crystal  symmetry  case  functional  remark  calculated energy gap [eV]  experimental value
GeSc2Se2Te2 (100)  Imm2  d_slab = 8.4 Å  revTPSS  -  0.42  -
Y2AlSi2  Immm  (100) surface, 6.1 Å film  r2SCAN  -  0.00  -
ordered InTe0.5Se0.5  -  atomically thin sheet  HSE06@PBE  -  2.01  -
ZnSnO3 (100)  C2/m  d_slab = 12.6 Å  PBEsol  -  0.45  bulk ZnSnO3 (R-3): optical gap 3.7 eV (at an unstated temperature, by optical absorption)
TiO2 (001)  Pnma  d_slab = 18.1 Å  PBE  -  2.49  bulk TiO2 (phase not stated): band gap 3.0 eV (298 K)
Ti3Nb3Bi2  R32  (10-10) surface, 4.3 Å film  r2SCAN  -  0.00  -
epsilon-InSe  P-6m2  -  PBEsol+D3(BJ)  doubtful: the gap is so narrow that the bands may be crossed or inverted  0.14  band gap 1.31 eV (4 K, near-band-edge photoluminescence peak)
YTi2Si2  P-3m1  -  r2SCAN  -  0.00  -
HfMo (010)  Cmmm  d_slab = 7.4 Å  rev-vdW-DF2  -  0.00  -
ordered K0.5Na0.5Au (110)  P4/mmm  d_slab = 5.3 Å  LDA  -  0.00  -
KSr2AsI2 (11-20)  P-6m2  d_slab = 6.7 Å  HSE06@PBE  -  0.79  -
ordered Hg0.5Zn0.5S0.5Se0.5 (11-20)  R3m  d_slab = 8.3 Å  HSE06  -  2.05  -
Ge3Si  P63mc  (10-10) surface, 13.7 Å film, hydrogen-capped  GLLB-SC  -  1.04  -
ordered Mg0.5Cd0.5Cl2  C2/m  atomically thin sheet, 2 layers thick  PBE+D3(BJ)  -  4.11  -
MnP-type CrP (100)  Pnma  d_slab = 5.3 Å  r2SCAN  doubtful  0.00  -
half-Heusler YPtSb (110)  -  d_slab = 11.5 Å  HSE06  doubtful: the step to a band edge, which was taken from another method's bands, may not hold here  0.00  bulk YPtSb (F-43m): band gap 0.16 eV (high-temperature resistivity)